Computed values

Compound  Symmetry  System  Method  Remark  Result  lab value
NiCu (11-20)  P-6m2, hexagonal  7.4 Å slab  DFT (PBEsol)  doubtful  spin polarization around the Fermi energy -57.80 %; maximum local spin moment 0.537 μ_B  -
Ba2ZrPbO6  Fm-3m, cubic  -  DFT (PBEsol)  -  G_VRH 79.86 GPa; Young's modulus (Voigt–Reuss–Hill average) 201.7 GPa; C11 263.3 GPa; C12 80.68 GPa; C44 73.03 GPa  -
smithsonite (ZnCO3)  R-3c  -  HSE06 hybrid DFT  -  calculated maximum gap around the Fermi energy 5.638 eV; calculated gap between the highest occupied and lowest unoccupied levels 5.638 eV  -
HfNi4As2  -  slab model of the (001) surface, thickness: approx. 8 Å, indexing: ordered cell, substitution: Fe for outermost Ni  r2SCAN+rVV10  -  DOS near EF (about ±0.2 eV) 0.700 states/eV per atom; spin polarization around the Fermi energy -57.94 %; maximum local spin moment 2.955 μ_B  -
LiBeAs (100)  P4/nmm, tetragonal  9.4 Å slab  HSE06@PBE  -  electron affinity χ 2.84 eV  -
Au2In3Sb  R3m  Zn substituting for In (site 1 of 3), 1 in 12  SevenNet-l3i5 (machine-learned potential)  -  substitution energy E_sub 0.11 eV  -
ordered Sn0.5Si0.5O2  Cmmm, orthorhombic  substitutional Bi on the Sn site (Bi_Sn), 1/4 substitution  DFT (PBEsol)  -  lattice constant a 6.347 Å; unit cell dimension b 6.515 Å; unit-cell edge length c 2.994 Å; mean distance between the dopant and its 6 nearest neighbours 2.163 Å; relative variation of the volume per atom 3.669 %  -
PtPdTe4  P21/c  -  r2SCAN meta-GGA  doubtful: it includes the strain energy of another functional's geometry  formation energy per atom -0.28 eV atom⁻¹  -
wurtzite ZnO  P63mc  (10-10) surface, 5.7 Å film  DFT (PBE)  -  nearest-neighbor distance averaged over all atoms 1.896 Å; film thickness (nucleus to nucleus) 3.840 Å; shortest nearest-neighbor distance 1.873 Å  -
KO3Cl  Pnma, orthorhombic  -  HSE06@PBE  -  calculated smallest valence-to-conduction band gap at the same k-point 7.256 eV  KO3Cl (P21/m): band gap 8.0 eV (reflection and photoemission yield spectra)
ZnGa2S4  I-42m, tetragonal  -  PET-MAD-S 1.6 (machine-learned potential)  -  mean atomic volume 20.8 Å3/atom  -
θ-TaN  P-6m2  neutral N interstitial, 36-atom cell  DFT-LDA  -  DOS near EF (about ±0.4 eV) 0.137 states/eV per atom  -
ordered Mg0.5Zn0.5O (11-20)  R3m, rhombohedral  9.7 Å slab  DFT (PBEsol)  -  nearest-neighbor distance averaged over all atoms 1.926 Å; film thickness (nucleus to nucleus) 8.103 Å; shortest nearest-neighbor distance 1.848 Å  -
TaSiC2  R3m, rhombohedral  neutral vacant C site (Va_C) (next to 3 Si and 1 Ta), calculated in a cell of 28 atoms  r2SCAN meta-GGA  -  mean outward NN displacement Δr around the defect -0.080 Å; largest atomic shift in the host crystal 0.374 Å  -
3R-MoS2  R3m, rhombohedral  ultrathin sheet, 1L  r2SCAN+D3(BJ)  -  ionisation energy 6.11 eV  MoS2 (2H monolayer, P63/mmc): ionisation energy 6.02 eV (monolayer, UPS)
HfZrCN  R3m, rhombohedral  substitutional S on the N site (S_N), 1/7 substitution  DFT (PBEsol)  -  DOS near EF (about ±0.4 eV) 0.256 states/eV per atom  -
ZrGeSi4N8  Pm, monoclinic  -  GFN1-xTB (tight binding)  doubtful: the cell is unstable against strain in DFT  G_VRH 56.27 GPa; Young's modulus (Voigt–Reuss–Hill average) 145.7 GPa; Voigt-Reuss-Hill Poisson ratio ν_VRH 0.295; vL (polycrystal) 7.048 km s⁻¹; transverse sound velocity vt of the polycrystalline aggregate 3.803 km s⁻¹; ΘD (elastic) 554.6 K  -
Na6ZnSe2S2  Cmc21, orthorhombic  -  PET-OMat-S (machine-learned potential)  -  mean atomic volume 23.5 Å3/atom  -
cubic perovskite SrNbO3  -  -  r2SCAN+rVV10  -  mean atomic volume 13.1 Å3/atom  SrNbO3 (Pnma): volume 13.07 Å³/atom (diffraction)
InGaAlAs3 (010)  Imm2, orthorhombic  6.2 Å slab  HSE06@PBE  -  electron affinity χ 4.58 eV  -
CoNi3Si8  Pm-3m  -  SCAN  -  DOS near EF (about ±0.4 eV) 0.184 states/eV per atom  -
MoReS4  Pmmn  sheet, 1 layer  DFT (PBEsol)  -  work function Φ 4.54 eV  -
Ir2B3 (100)  C2/m, monoclinic  10.5 Å slab  r2SCAN meta-GGA  -  work function Φ 5.38 eV  -
wurtzite CdS (10-10)  -  14.5 Å slab  PBE0@PBE  -  ionisation energy 6.99 eV  CdS (P63mc): ionisation energy 7.21 eV
V2AlO4  Imma, orthorhombic  substitutional Mn on the vanadium site (Mn_V) (6-fold site), 1/8 substitution  AM05  -  DOS near EF (about ±0.4 eV) 0.514 states/eV per atom; spin polarization around the Fermi energy 79.79 %; net magnetic moment of the simulation cell (spin only) 21.95 μ_B; maximum local spin moment 4.260 μ_B  -
A-La2O3  -  -  PBE+D3  -  calculated smallest valence-to-conduction band gap at the same k-point 3.953 eV  La2O3 (C-form, Ia-3): optical gap 5.6 eV (film, onset of strong absorption, UV absorption edge)
C49-TiSi2 (100)  -  5.3 Å slab  DFT (PBEsol)  -  work function Φ 4.43 eV  TiSi2 (Fddd): work function 3.95 eV
cuprite Cu2O (111)  -  9.8 Å slab  HSE06 hybrid DFT  -  calculated band gap 1.93 eV  bulk Cu2O (cuprite, Pn-3m): band gap 2.17 eV
SnPb3Se2S2  Pmm2, orthorhombic  -  SevenNet-0 (machine-learned potential)  -  ΘD (elastic) 139.2 K  -
ZnWO4  P2/c  -  DFT (PBE)  -  lattice constant a 4.739 Å; unit cell dimension b 5.819 Å; unit-cell edge length c 4.978 Å  a = 4.68, b = 5.712, c = 4.933 Å (wolframite, powder x-ray diffraction, on the paper's own axes)
rutile MgF2  P42/mnm  (100) surface, 7.0 Å film  PBEsol+D3  -  electron affinity χ 2.86 eV  -
TiV3O8  Cm  -  r2SCAN meta-GGA  -  net magnetic moment μ 0.25 μB/atom  -